## Sn1 Ta1 in P-3m1, no. 164
r²SCAN results
density: 9.39 g/cm³
energy above competing phases: 77 meV/atom
cohesive energy: 5.59 eV/atom
states at Fermi level: 0.62 per eV per atom

## Fe2 Mn1 Pd1 in I-4m2, no. 119
r²SCAN results
volume: 13.4 Å³ per atom

## Ba2 Ga1 Ge2 K2 in P-3m1, no. 164
r²SCAN results
formation energy: -0.40 eV per atom

## In5 S4 Sc1 in P2/m, no. 10, spin polarization neglected
r2SCAN+rVV10 results
formation energy: -0.88 eV per atom

## Pt3 Ta1 in Pm-3m, no. 221
r²SCAN results
volume: 15.7 Å³ per atom
experimental value: Pt3 Ta1 (Pmmn): volume = 15.39 Å³/atom (diffraction)

## S6 Sn1 Ti2 in P-31m, no. 162
rev-vdW-DF2 results
density: 3.67 g/cm³
energy above competing phases: 75 meV/atom

## Ga1 In1 O6 V2 in R3, no. 146
r2SCAN+U results
volume: 10.7 Å³ per atom

## MnInSi in P21
r²SCAN results
density: 6.30 g/cm³
energy above competing phases: 119 meV/atom
cohesive energy: 3.53 eV/atom
states at Fermi level: 0.44 per eV per atom

## N1 O2 Ta2 in C2221, no. 20
r²SCAN results
density: 11.66 g/cm³
energy above competing phases: 142 meV/atom
cohesive energy: 7.42 eV/atom

## Co4NiIr5 in P2/c, double counting: fixed, bands: pbesol, kelvin: 600
PBEsol+DMFT at 600 K with a fixed double counting, paramagnetic results
paramagnet's gap by DMFT: 0.0 eV
mass enhancement by DMFT: 1.93
electronic heat capacity coefficient γ by DMFT, per formula unit: 102.8 mJ/(mol K²)
paramagnet's largest lasting local moment along one axis by DMFT: 0.85 μB
largest instantaneous local moment along one axis by DMFT: 1.66 μB

## NdCu2O4 in C2/c
r2SCANh results
formation energy: -1.85 eV per atom

## B3Se in P-3m1
r2SCAN+rVV10 results
volume: 13.6 Å³ per atom

## Mn5 O12 Si1(11-1) surface in P-1, no. 2
r2SCAN+U results
ionization potential: 7.49 eV

## Hg1 Ni3 O4 in P-3m1, no. 164, start: r²SCAN
G₀W₀@r2SCAN results
splitting of the conduction edge between the spins by G0W0 from r2SCAN: 0.00 eV
splitting of the valence edge between the spins by G0W0 from r2SCAN: 0.00 eV

## In5 O4 Sc1 in R-3m, no. 166
r²SCAN results
formation energy: -1.69 eV per atom

## Co6 Ni1 Pt1 in Fm-3m, no. 225
r²SCAN results
formation energy: -0.02 eV per atom

## B1 Ir1 Mn3 in Pm-3m, no. 221
r²SCAN results
net magnetic moment: 0.00 μB per atom

## K1 La1 O6 V2 in C2, no. 5
r2SCAN+U results
formation energy: -2.81 eV per atom

## Be4 Fe1 Ge1 in F-43m, no. 216
r²SCAN results
net magnetic moment: 0.00 μB per atom

## Bi1 O5 Ta1 in Cc, no. 9
r²SCAN results
computed band gap: 1.22 eV

## Mn1 O4 Ti1 in Cmmm, no. 65
r2SCAN+U results
formation energy: -2.56 eV per atom

## Gd2 O5 Sr2 in Pbam, no. 55
r²SCAN results
remark: the magnetic order is undecided
largest atomic moment: 6.87 μB

## Fe2 O5 Zr1 in C2/c, no. 15
r²SCAN results
formation energy: -2.37 eV per atom

## fluorite-type HgF2
r²SCAN results
net magnetic moment: 0.00 μB per atom